{"compound": "AlScYZn", "space_group": "#216", "method": "HISS", "calculated band gap [eV]": 0.00}
{"compound": "Hf4InRh", "space_group": "#123", "system": "-2.4% biaxial strain parallel to (001)", "method": "r²SCAN", "remark": "without LO-TO splitting", "highest zone-center phonon [cm-1]": 169}
{"compound": "KHCl2", "space_group": "I4/mcm", "method": "r²SCAN", "static dielectric constant": 8.4}
{"compound": "Mg2ZnCdSe4", "space_group": "I-4", "method": "r²SCAN+D3(BJ)", "mean electronic relative permittivity": 5.178, "long-wavelength refractive index (mean over directions)": 2.275, "birefringence (extraordinary less ordinary index)": 0.010}
{"compound": "Ga4InN5", "space_group": "#71", "method": "r²SCAN+D3(BJ)", "formation energy [eV/atom]": -0.15}
{"compound": "Ta3Cu2", "space_group": "I4/mmm", "system": "on the lattice of V3Cu2", "method": "GGA-PBEsol", "lowest optical phonon at the zone centre (negative if imaginary) [cm⁻¹]": 131.7}
{"compound": "CrO2Sn", "space_group": "#194", "system": "+0.75% biaxial strain parallel to (11-20)", "method": "DFT-LDA", "magnetic moment [μB/atom]": 0.73}
{"compound": "monoclinic GaTe", "space_group": "C2/m", "system": "+3% uniaxial strain along [010]", "method": "TM", "calculated smallest direct gap [eV]": 0.917, "lab value": "unstrained GaTe (C2/m): band gap 1.66 eV (298 K)"}
{"compound": "HfMoPdTi", "space_group": "#99", "method": "GGA-PBEsol", "resistivity at 300 K [μΩ cm]": 19.9}
{"compound": "InZnZr2", "space_group": "#47", "method": "HISS", "transverse speed of sound in a polycrystal [km/s]": 2.543, "elastic Debye temperature [K]": 310.7}
{"compound": "YIn2ScN4", "space_group": "Pm", "method": "GGA-PBEsol", "bulk modulus [GPa]": 127}
{"compound": "Al2S3", "space_group": "#109", "method": "r²SCAN", "remark": "without LO-TO splitting", "highest zone-center phonon [cm-1]": 542}
{"compound": "Ba3Lu4O9", "space_group": "R3", "method": "CHGNet 0.3.0+D3(BJ) (machine-learned potential)", "volume [Å³/atom]": 16.0, "lab value": "volume 16.24 Å³/atom (diffraction)"}
{"compound": "In2Ni", "space_group": "#225", "system": "-1% biaxial strain parallel to (001)", "method": "r²SCAN", "volume [Å³/atom]": 19.3}
{"compound": "Au2Rb2Se4Th", "space_group": "#12", "method": "r²SCAN", "lowest optical phonon at the zone centre (negative if imaginary) [cm⁻¹]": 24.95}
{"compound": "Au3Nb2", "space_group": "#71", "method": "GGA-PBEsol", "bulk modulus [GPa]": 200}
{"compound": "orthorhombic LaLuO3", "method": "PET-MAD-S 1.6 (machine-learned potential)", "volume [Å³/atom]": 14.4}
{"compound": "Ag2Au4La5Y", "space_group": "#107", "method": "DFT-LDA", "density of states within about 0.4 eV of the Fermi level [states/eV per atom]": 0.971}
{"compound": "Br3CsPd", "space_group": "#12", "system": "+3% biaxial strain parallel to (100)", "method": "PET-OMat-S (machine-learned potential)", "volume [Å³/atom]": 41.6}
{"compound": "BiNbO4", "space_group": "C2/c", "method": "DFT-LDA", "electron effective mass [m_e]": 1.07}
{"compound": "alpha-cristobalite O2Si", "space_group": "#92", "system": "+0.5% biaxial strain parallel to (001)", "method": "Tersoff (force field)", "energy relative to the unstrained cell [meV/atom]": 0.234, "mean in-plane stress, positive in tension [GPa]": 0.492}
{"compound": "Co3Ga3Mn3Nb2Ta", "space_group": "#44", "method": "GGA-PBEsol", "mean distance from Nb to its 8 nearest neighbours [Å]": 2.544}
{"compound": "Hg3SSe2TeZn", "space_group": "#25", "method": "Stillinger-Weber (force field)", "shear modulus (Hill average) [GPa]": 20.51, "Young's modulus (Hill average) [GPa]": 55.09, "highest zone-centre vibration of the computed cell [cm⁻¹]": 411.6, "energy of mixing from Hg4SSe2Te and Zn4SSe2Te in the Pmm2 structure [meV/atom]": 5.374, "Poisson's ratio (Hill average)": 0.343, "longitudinal speed of sound in a polycrystal [km/s]": 3.370}
{"compound": "As4MgNa2Rb2Zn3", "space_group": "#42", "system": "under an applied pressure of 4.5 GPa", "method": "r²SCAN", "remark": "without LO-TO splitting", "highest zone-center phonon [cm-1]": 324}